Computed values

DFT (PBE) predicts that GeSc2SeTe3 (space group Imm2) has an electron effective mass of 0.47 m_e. DFT (r2SCAN) predicts that La$_2$MnNiO$_6$ (space group Fm$\bar{3}$m, #225) has a magnetic moment of 0.50 μB/atom. In experiments on La2MnNiO6 (P21/c), the saturation moment per atom is 0.42 μB (polycrystal, magnetization at 5 K). WC gives B2 TaRu (space group Pm-3m) a density of states within about 0.2 eV of the Fermi level of 1.486 states/eV per atom. DFT (PBE) predicts that CsAsF$_6$ (space group R$\bar{3}$, #148) (remark: doubtful) has a lattice constant a of 8.044 Å. Experiment gives it a = 7.723 Å (single crystal, single-crystal X-ray diffraction). optB88-vdW gives YSc$_2$InN$_4$ (space group I$\bar{4}$m2, #119) an electron effective mass of 0.32 m_e. PET-MAD-S 1.6 (machine-learned potential) predicts that wurtzite ZnO (space group P63mc) (+1% uniaxial strain along [11-20]) has a lowest optical phonon at the zone centre (negative if imaginary) of 91.75 cm⁻¹. DFT (PBE) predicts that beta-Si$_3$N$_4$ (initial structure: P63) (remark: doubtful: it includes the strain energy of another functional's geometry) has an energy relative to the P63/m structure of -0.66 meV/atom. DFT (PBE) predicts that ordered Sc$_{0.6}$Al$_{0.2}$Ga$_{0.2}$N (space group Imm2, #44) ((010) plane strained biaxially by +2.25%) has an energy relative to the unstrained cell of 12.56 meV/atom and a mean in-plane stress, positive in tension of 8.006 GPa. DFT (PBEsol) gives ZrMoCN (space group P3m1, #156) a lowest optical phonon at the zone centre (negative if imaginary) of 145.7 cm⁻¹. PW91 gives BaSrRu2O6 (space group Amm2) (remark: doubtful) a density of states at the Fermi level of 0.634 states/eV per atom, a spin polarisation near the Fermi level of -6.98 % and a largest spin moment on one atom of 0.139 μB. SevenNet-0 (machine-learned potential) predicts that Ta$_2$Be (space group I4/mcm, #140) has a volume of 15.1 Å³/atom. PET-OMat-S (machine-learned potential) gives HfNbN2 (space group P4/mmm) (-1% uniaxial strain along [100]) a volume of 11.3 Å³/atom.